Within PBEsol, Reuss's bound at 300 K, orthorhombic B2 Nb1 Ni1 (space group Pnma) is found to have a PBEsol Reuss bulk modulus KR at 300 K of 278.6 GPa. Within PBEsol, Reuss's bound at 300 K, β-mercuric sulfide (space group F4̄3m) is found to have a PBEsol Reuss bulk modulus KR at 300 K of 59.2 GPa. When HgS (phase not stated) is measured, the bulk modulus is 68.6 GPa. Within PBEsol, Reuss's bound at 300 K, tetragonal N1 Sb1 Sm2 (space group P4/nmm) is found to have a PBEsol Reuss bulk modulus KR at 300 K of 73 GPa. cubic Mo1 Zn7 (space group Fm3̄m) was studied in PBEsol, Reuss's bound at 300 K, where its PBEsol Reuss bulk modulus KR at 300 K equals 112.2 GPa. cubic Ca1 Dy1 H6 Re1 (space group F4̄3m) was studied in PBEsol, Reuss's bound at 300 K, where its PBEsol Reuss bulk modulus KR at 300 K equals 75 GPa. orthorhombic Cd2 Hg1 Li1 (space group Cmcm) was studied in PBEsol, Reuss's bound at 300 K, where its PBEsol Reuss bulk modulus KR at 300 K equals 46 GPa. B2 AuZn was studied in PBEsol, Reuss's bound at 300 K, where its PBEsol Reuss bulk modulus KR at 300 K equals 128.2 GPa. Measurements on it find a bulk modulus of 138.4 GPa (single crystal, from measured elastic constants). rhombohedral B1 N2 Sm1 (space group R3̄m) was studied in PBEsol, Reuss's bound at 300 K, where its PBEsol Reuss bulk modulus KR at 300 K equals 118 GPa.